DFT results

WTaO4 [P-6m2]; rVV10; average volume per atom: 12.2 Å³/atom
η-AuSn4 [Ccce]; DFT-PBEsol; average volume per atom: 24.8 Å³/atom [experimental value: AuSn4 (Aea2): volume = 24.84 Å³/atom (diffraction)]
NbYO4 [P-4m2]; DFT-r2SCAN; average volume per atom: 11.5 Å³/atom [experimental value: NbYO4 (C2/c): volume = 12.36 Å³/atom (diffraction)]
H4NF [P6_3mc], -0.5% equibiaxial strain in (0001); PET-OMat-S (machine-learned potential); average volume per atom: 10.2 Å³/atom [experimental value: unstrained H4NF (P63mc): volume = 10.17 Å³/atom (diffraction)]
MoSiC2 [P3m1], at 12 GPa; PET-MAD-S 1.6 (machine-learned potential); average volume per atom: 10.9 Å³/atom
spinel Cr2CdSe4; MACE-MPA-0 (machine-learned potential); average volume per atom: 23.2 Å³/atom [experimental value: volume = 22.07 Å³/atom (diffraction)]
TaBiO4 [Cmmm]; PET-OMat-S (machine-learned potential); average volume per atom: 14.5 Å³/atom [experimental value: TaBiO4 (Pnna): volume = 13.72 Å³/atom (diffraction)]
WSe3 [P4/nmm]; PET-OMAD-S (machine-learned potential) (remark: doubtful: it relaxed to a cell whose proportions differ from the given one's by over 8%); average volume per atom: 32.4 Å³/atom